α-CsCl (space group Pm-3m); HSE06+D3; calculated band gap: 6.6 eV; vs expt.: band gap 8.3 eV
sodium indate (space group R-3m), single point on the r2SCAN geometry; PBEsol-1/2; calculated band gap: 4.2 eV; vs expt.: optical gap 3.85 eV (from a Tauc plot, at an unstated temperature, by diffuse reflectance, on a powder)
alpha-cobalt(II) iodide (space group P-3m1); r²SCAN0; calculated band gap: 4.1 eV
lacunar spinel GaV4Se8 (space group F-43m), on the r2SCAN structure; LAK; calculated band gap: 0.1 eV; vs expt.: band gap 0.17 eV (cubic lacunar spinel, single crystal, 300 K, infrared reflectivity)
B1 strontium telluride, structure from r2SCAN with the rVV10 vdW correction; G0W0@r²SCAN; calculated band gap: 3.3 eV; vs expt.: smallest direct gap 3.6 eV (optical spectroscopy)
rhenium trichloride (space group R-3m); rVV10; calculated band gap: 0.8 eV
wolframite-type magnesium tungstate, single point on the r2SCAN geometry; LC-ωPBE; calculated band gap: 10.4 eV; vs expt.: band gap 4.06 eV (wolframite, direct, optical absorption)
Rb2CuVS4 (space group Fddd), on the r2SCAN+rVV10 structure; CAM-B3LYP; calculated band gap: 5.1 eV